Computed values

Al2PdLi (No. 225) by r2SCAN → lattice parameter along the a axis 6.064 Å; vs experimental value: a = 6.046 Å (diffraction)
rutile-phase TiO2 with 1 substitutional Si on the Ti sublattice per 8-formula-unit supercell, (110)-oriented film under 0% epitaxial strain, C2/m symmetry, axes of the ideal rutile cell, a ≤ b by LDA (remark: not checked against measurements; for one orientation of the dopants) → unit-cell edge length a 4.506 Å, cell length b 4.506 Å, length of lattice vector c 2.895 Å, formula-unit volume 29.39 Å³, greatest deviation of any interaxial angle from 90° 0.1 degrees
Yb-doped layered hexagonal GaN (8.33% of cation sites, layers held flat), fully relaxed Ga44Yb4N48 supercell, one special quasi-random structure by LDA (remark: not checked against measurements) → unit-cell edge length a 3.334 Å, unit-cell dimension along the c axis 4.648 Å
perovskite SrTiO3 with 1 Y substituting for Ti and 1 H interstitial per 4 formula units, lowest-energy configuration found, zero stress, space group P1, pseudocubic axes with a ≤ b ≤ c by PBEsol (remark: not checked against measurements) → unit-cell edge length a 3.893 Å, cell length b 3.973 Å, length of lattice vector c 4.142 Å, formula-unit volume 64.05 Å³, mean metal–anion–metal bridging angle between octahedra 162.3 degrees, greatest deviation of any interaxial angle from 90° 0.5 degrees